Simulation summary

formula, space group, case, functional, result, observed
ordered AuCl0.5Br0.5, No. 166, -, revPBE, "near-Fermi-level density of states (DOS, window half-width ≈ 0.2 eV) 0.299 states/eV per atom; average vF 4.066 10⁵ m/s", -
SrPtSb, P-6m2, -0.75% biaxial strain in the (0001) plane, PBE+SOC, "near-Fermi-level density of states (DOS, window half-width ≈ 0.2 eV) 0.492 states/eV per atom; average vF 5.970 10⁵ m/s", -
Hg2STe, R3m, -0.75% uniaxial strain along [11-20], LDA, "near-Fermi-level density of states (DOS, window half-width ≈ 0.2 eV) 0.074 states/eV per atom; E(ε) − E(0) 0.231 meV atom⁻¹; uniaxial stress (+ tensile, − compressive) -0.291 GPa", -
InHg, No. 166, -, GGA-PBE, "near-Fermi-level density of states (DOS, window half-width ≈ 0.2 eV) 0.439 states/eV per atom; average vF 11.86 10⁵ m/s", -
CoNi2Sn6, I4/mmm, -0.8% biaxial strain in the (001) plane, GGA-PBEsol, "near-Fermi-level density of states (DOS, window half-width ≈ 0.2 eV) 0.393 states/eV per atom; E(ε) − E(0) 1.583 meV atom⁻¹; average of the two in-plane principal stresses (tension taken as positive) -1.454 GPa", -
Pd2RhIr, No. 12, "uniaxial strain ∥ [001]: -3%, transverse dimensions constant", LDA, "near-Fermi-level density of states (DOS, window half-width ≈ 0.2 eV) 1.396 states/eV per atom; average vF 3.532 10⁵ m/s", -
NbGaS4, No. 166, -, GGA-PBE, "near-Fermi-level density of states (DOS, window half-width ≈ 0.2 eV) 0.394 states/eV per atom", -
NbTaCN, No. 25, -, PW91, "near-Fermi-level density of states (DOS, window half-width ≈ 0.2 eV) 0.552 states/eV per atom; average vF 3.656 10⁵ m/s", -
Fe5Co4Ni, Cmmm, -, GGA-PBEsol, "near-Fermi-level density of states (DOS, window half-width ≈ 0.2 eV) 0.983 states/eV per atom; spin polarization around the Fermi energy -70.62 %; maximum atom-resolved spin moment 2.699 μB", -
Re7Ta3, No. 156, 6 GPa, LDA, "near-Fermi-level density of states (DOS, window half-width ≈ 0.2 eV) 0.918 states/eV per atom", -
perovskite PdCaH3, -, -, r²SCAN, "near-Fermi-level density of states (DOS, window half-width ≈ 0.2 eV) 0.130 states/eV per atom", -
NbWO4, Cmmm, -, LDA, "near-Fermi-level density of states (DOS, window half-width ≈ 0.2 eV) 0.484 states/eV per atom", -
WGeSi, I4mm, +1.12% shear strain between [100] and [001], revTPSS, "near-Fermi-level density of states (DOS, window half-width ≈ 0.2 eV) 0.147 states/eV per atom", -
InLaLi2, No. 225, -, GGA-PBE, "near-Fermi-level density of states (DOS, window half-width ≈ 0.2 eV) 0.301 states/eV per atom; average vF 3.632 10⁵ m/s; G_VRH 26.65 GPa; polycrystalline Young's modulus (Hill) 65.03 GPa; elastic stiffness constant C11 74.34 GPa; elastic stiffness constant C12 20.92 GPa", -
Zr2CSi, Pmmn, -, GGA-PBE, "near-Fermi-level density of states (DOS, window half-width ≈ 0.2 eV) 0.286 states/eV per atom", -
tantalum diselenide, -, "two-dimensional (2D) nanosheet, uniaxially strained in-plane by +2%, normal to a shortest lattice vector", PW91, "near-Fermi-level density of states (DOS, window half-width ≈ 0.2 eV) 0.796 states/eV per atom", -
alpha-Sn, Fd-3m, -, r²SCAN, "near-Fermi-level density of states (DOS, window half-width ≈ 0.2 eV) 0.031 states/eV per atom; G_VRH 25.20 GPa; polycrystalline Young's modulus (Hill) 63.51 GPa; elastic stiffness constant C11 67.77 GPa; elastic stiffness constant C12 32.36 GPa; elastic stiffness constant C44 31.92 GPa", "C11 69 GPa (inelastic neutron scattering), C12 29.3 GPa (gray tin, 300 K), C44 36.2 GPa (gray tin, 300 K); Sn (β, I41/amd): shear modulus 18 GPa, Young's modulus 50 GPa (298 K)"
NiCuPt, No. 216, -, GGA-PBE, "near-Fermi-level density of states (DOS, window half-width ≈ 0.2 eV) 1.488 states/eV per atom; average vF 1.763 10⁵ m/s; spin polarization around the Fermi energy -75.09 %; maximum atom-resolved spin moment 0.684 μB", -
Zr2WHfSi4, No. 6, -1% [010] uniaxial strain, GGA-PBEsol, "near-Fermi-level density of states (DOS, window half-width ≈ 0.2 eV) 0.464 states/eV per atom; E(ε) − E(0) 0.706 meV atom⁻¹; uniaxial stress (+ tensile, − compressive) -1.516 GPa", -
WTaTe4, -, two-dimensional (2D) nanosheet, LDA, "near-Fermi-level density of states (DOS, window half-width ≈ 0.2 eV) 0.673 states/eV per atom", -
CsCl-type ruthenium aluminide, -, -, GGA-PBE, "near-Fermi-level density of states (DOS, window half-width ≈ 0.2 eV) 0.799 states/eV per atom; average vF 5.530 10⁵ m/s", -
Li2AuTi, No. 123, using the TiAuCu2 cell parameters, GGA-PBEsol, "near-Fermi-level density of states (DOS, window half-width ≈ 0.2 eV) 0.733 states/eV per atom; average vF 2.689 10⁵ m/s; spin polarization around the Fermi energy -1.82 %; maximum atom-resolved spin moment 0.725 μB", -
α-Pd3Nb, -, using the NbAl3 cell parameters, GGA-PBEsol, "near-Fermi-level density of states (DOS, window half-width ≈ 0.2 eV) 0.550 states/eV per atom; average vF 4.371 10⁵ m/s", -
ZrAgSi2, P4/nmm, -, GGA-PBE, "near-Fermi-level density of states (DOS, window half-width ≈ 0.2 eV) 0.407 states/eV per atom", -